DFT results

Within TM, La₂PSb [#123] is found to have an average volume per atom of 30.7 Å³/atom. rhombohedral KNbO3 [R3m] was studied in r²SCAN, where its average volume per atom equals 13.0 Å³/atom. Experimentally, KNbO3 (P4mm) has a volume of 12.98 Å³/atom (diffraction). NbCo₂Si₂ [#139] was studied in AM05, where its density of states N(E) averaged over approximately EF ± 0.4 eV equals 0.608 states/eV per atom. Within MACE-MPA-0 (machine-learned potential), Ni₂AuIn₃ [#65] is found to have a ΔHf of -0.18 eV/atom. Within r2SCAN+D4, Tl₃GaO₄Cl₄ [#42] is found to have a ΔHf of -1.08 eV/atom. CsAg₂ScP₂O₈ [#164] (fixed CsK₂ScP₂O₈ cell) was studied in SevenNet-l3i5 (machine-learned potential), where its min. optical phonon freq. at Γ (imag. as negative) equals -129.6 cm^-1. Within HSE, CdSn₂As₂ [#166] (remark: doubtful: it includes the strain energy of another functional's geometry) is found to have a ΔHf of -0.07 eV/atom. NaAsTe2 [R3m] was studied in GGA-PBEsol, where its K0 equals 35 GPa. In5Ga2As3Bi4 [R3m] was studied in PET-MAD-S 1.6 (machine-learned potential), where its ΔHf equals -0.14 eV/atom. TiNi₂Al [#225] was studied in r²SCAN, where its density of states N(E) averaged over approximately EF ± 0.2 eV equals 0.818 states/eV per atom and its Fermi-surface average of vF equals 3.046 10⁵ m/s. Ba₂ZrPbO₆ [#225] (-1% [111] uniaxial strain) was studied in vdW-DF-C09, where its calculated band gap Eg equals 1.93 eV. Within PET-OMAD-S (machine-learned potential), KGeP [#186] is found to have an average volume per atom of 24.6 Å³/atom. Fe3Ga2Al [P4/mmm] was studied in PET-OMat-S (machine-learned potential), where its Hill-averaged shear modulus GH equals 63.66 GPa, its VRH Young's modulus equals 168.9 GPa, its C11 equals 201.1 GPa, its C12 equals 142.0 GPa, its C13 equals 143.4 GPa and its C33 equals 201.2 GPa. KB₃S₅ [#1] (+2.4% [010] uniaxial strain) was studied in MACE-MPA-0 (machine-learned potential), where its energy relative to the unstrained structure equals 4.049 meV atom⁻¹ and its axial stress under uniaxial loading (tensile positive) equals 2.514 GPa. Within GGA-PBEsol, wurtzite gallium arsenide [#186] (biaxial ε∥ = -1.5%, (11-20) plane) is found to have an average volume per atom of 22.2 Å³/atom. In the lab, unstrained GaAs (F-43m) shows a volume of 22.59 Å³/atom (diffraction). Within HSE, Sc₄S₄TeSe [#12] is found to have an average volume per atom of 24.0 Å³/atom. Within r²SCAN, InGa₃PAs₃ [#156] is found to have a ΔHf of -0.40 eV/atom. HfPd2Sn [Fm-3m] (on the lattice of LiPd2Sn) was studied in BEEF-vdW, where its min. optical phonon freq. at Γ (imag. as negative) equals 129.1 cm^-1. Within GGA-PBEsol, Ga₂Al₃O₈ [#12] (biaxial ε∥ = -2%, (010) plane) (remark: without LO-TO splitting) is found to have an ω_max(Γ) of 785 cm^-1. Within MACE-MPA-0 (machine-learned potential), MgMnNi₄Au₂N₂ [#139] (biaxial ε∥ = -1%, (100) plane) (remark: not the ground state) is found to have an energy relative to the unstrained structure of 1.954 meV atom⁻¹ and an avg. in-plane stress (+ = tension) of -2.646 GPa. Sr₂NBr (strontium nitride bromide) [#160] was studied in r²SCAN (remark: without LO-TO splitting), where its ω_max(Γ) equals 387 cm^-1. Within r²SCAN, LaHf₃ [#187] is found to have a density of states N(E) averaged over approximately EF ± 0.2 eV of 0.957 states/eV per atom, a Fermi-surface average of vF of 2.788 10⁵ m/s, an orientationally averaged unscreened plasma frequency of 3.406 eV, a bare in-plane plasma frequency ωp,ab of 3.758 eV, a c-axis Drude plasma frequency of 2.562 eV and a (ρλ)_avg over directions of 16.56 10⁻¹⁶ Ω m². AlBiCl6 [P312] was studied in SevenNet-0+D3(BJ) (machine-learned potential), where its average volume per atom equals 27.7 Å³/atom. In the lab, AlBiCl6 (P21/c) shows a volume of 29.79 Å³/atom (diffraction). Ba₂GaNbO₆ [#225] (biaxial ε∥ = -3%, (111) plane) was studied in r2SCAN+D3(BJ)-ATM, where its energy relative to the unstrained structure equals 29.14 meV atom⁻¹ and its avg. in-plane stress (+ = tension) equals -12.48 GPa.